We ran DFT-r2SCAN on Zr4AlGe in I422 (remark: without LO-TO splitting) and found that its maximum zone-center phonon frequency (no LO-TO splitting) is 323 cm⁻¹.
We ran DFT-PBEsol on LuTlTe2 in R-3m, No. 166 (remark: without LO-TO splitting) and found that its maximum zone-center phonon frequency (no LO-TO splitting) is 139 cm⁻¹.
We ran MACE-MPA-0 (machine-learned potential) on LaGaZn in C2/m (remark: without LO-TO splitting) and found that its maximum zone-center phonon frequency (no LO-TO splitting) is 185 cm⁻¹.
We ran DFT-PBEsol on SrAs2O6 in C2/m, No. 12 (same cell size and shape as SrV2O6) (remark: without LO-TO splitting) and found that its maximum zone-center phonon frequency (no LO-TO splitting) is 784 cm⁻¹.
We ran MACE-MPA-0 (machine-learned potential) on Mg2SrS3 in P-3m1 (remark: without LO-TO splitting) and found that its maximum zone-center phonon frequency (no LO-TO splitting) is 353 cm⁻¹.
We ran r²SCAN+D4 on SrZnO2 in R-3m, No. 166 (biaxial ε∥ = -2%, (10-10) plane) (remark: without LO-TO splitting) and found that its maximum zone-center phonon frequency (no LO-TO splitting) is 795 cm⁻¹.
When Sc2PN in P4/mmm, No. 123 (4.5 GPa) is calculated with HSE12 (remark: without LO-TO splitting), the maximum zone-center phonon frequency (no LO-TO splitting) is 476 cm⁻¹.
When MgHg2Zn3Te6 in P3m1 is calculated with DFT-r2SCAN (remark: without LO-TO splitting), the maximum zone-center phonon frequency (no LO-TO splitting) is 275 cm⁻¹.
We ran DFT-HSE06 on BaPdZn2Si in I4mm (+3% shear strain between [110] and [001]) (remark: without LO-TO splitting) and found that its maximum zone-center phonon frequency (no LO-TO splitting) is 268 cm⁻¹.
When ordered GeS0.5Se0.25Te0.25 in R3m, No. 160 is calculated with DFT-PBEsol (remark: without LO-TO splitting), the maximum zone-center phonon frequency (no LO-TO splitting) is 240 cm⁻¹.
We ran AM05 on Ca2LaBiO6 in R-3, No. 148 (remark: without LO-TO splitting) and found that its maximum zone-center phonon frequency (no LO-TO splitting) is 580 cm⁻¹.
When CaSO4 in Cmcm is calculated with DFT-PBEsol (remark: without LO-TO splitting), the maximum zone-center phonon frequency (no LO-TO splitting) is 1195 cm⁻¹. In experiments on it, the highest zone-centre phonon is 1160 cm⁻¹ (Raman).